First-principles data

Crystal & Symmetry & System & Method & Remark & Theoretical energy gap [eV] & experiment \\
\hline
2H-tungsten diselenide & - & (0001) in-plane biaxial strain of +2.4%, no out-of-plane cell relaxation & GW (G0W0@PBE) & doubtful & 1.13 & unstrained WSe2 (2H, P63/mmc): band gap 1.2 eV (bulk, indirect) \\
ferroelectric orthorhombic zirconia & - & - & PBEsol0 & - & 6.20 & ZrO2 (phase not stated): band gap 5.8 eV (gate oxide) \\
Co$_2$NbPdSi$_4$ & Pm, monoclinic & at p = 8 GPa & DFT (PBEsol) & - & 0.00 & - \\
Al$_3$O$_6$Sc & R-3, rhombohedral & - & r²SCAN+rVV10 & - & 5.65 & - \\
orthorhombic magnesium silicon nitride & - & - & PBE0@PBE & - & 6.19 & band gap 5.6 eV (X-ray emission and absorption) \\
Cu$_3$O$_4$Ti & P2/m, monoclinic & at p = 4.5 GPa & DFT (PBEsol) & - & 0.00 & Cu3O4Ti (phase not stated) at ambient pressure: optical gap 2.15 eV ((Ahν)^1/2 plot, UV-Vis DRS Tauc plot) \\
Al$_3$AsNP & P3m1, trigonal & +2.4% uniaxial deformation along [0001], cell otherwise fixed & DFT-LDA & - & 0.00 & - \\
Al4TeSeS2 & - & sheet & DFT (PBEsol) & - & 1.20 & - \\
ordered Ga$_{0.5}$Al$_{1.5}$O$_3$ & R3, rhombohedral & - & PBE0@PBE & - & 7.07 & Ga0.5Al1.5O3 (alloy, R-3c): band gap 7.88 eV (film, XPS energy-loss onset) \\
high quartz (silica) & - & - & PBE+D3 & - & 5.55 & SiO2 (P3221): optical gap 8.5 eV (the onset of absorption, not the exciton's peak, at 80 K, by optical absorption, on a single crystal) \\
ordered Ge$_{0.5}$Sn$_{0.5}$O & P4mm, tetragonal & - & HSEsol & - & 1.14 & - \\
AgAlCu & P3m1, trigonal & -1.2% [0001] uniaxial strain & DFT (PBE) & - & 0.00 & - \\
ordered Cd$_{0.5}$Zn$_{0.5}$Ga$_2$O$_4$ & F-43m, cubic & -3.6% equibiaxial strain in (110) & DFT-LDA & - & 1.92 & - \\
MgZnSe2 & R-3m & +2% uniaxial strain along [0001], other dimensions held & HSE06@PBE & - & 1.01 & - \\
niobium pentoxide & I4/mmm, tetragonal & - & GLLB-SC & - & 2.98 & Nb2O5 (orthorhombic, Pbam): band gap 3.5 eV \\
NbO$_4$W & Cmmm, orthorhombic & -0.5% [010] uniaxial strain & SCAN & - & 0.00 & - \\
AlLi$_2$PTe & P4/mmm, tetragonal & with the lattice vectors of Li$_2$GaPTe & DFT (PBEsol) & - & 0.00 & - \\
aluminum iodide & - & ultrathin sheet & HSE06 hybrid DFT & - & 3.36 & - \\
ordered W$_{0.5}$Mo$_{0.5}$SeTe & P3m1, trigonal & - & GW (G0W0@PBE) & - & 0.95 & - \\
Se$_7$TeV$_3$W & P3m1, trigonal & with the lattice vectors of WMo$_3$Se$_7$Te & DFT-LDA & - & 0.00 & - \\
InGa3AlP5 & R3m & - & HSE03 & - & 1.84 & - \\
Ge$_4$HfO$_8$Sn & P2/m, monoclinic & - & DFT (PBEsol) & - & 1.45 & - \\
C$_2$N$_4$Nb$_3$W$_3$ & Cm, monoclinic & +0.75% equibiaxial strain in (001) & optB88-vdW & - & 0.00 & - \\
GeO$_7$Sc$_2$Si & Cm, monoclinic & - & DFT (PBE) & - & 4.35 & - \\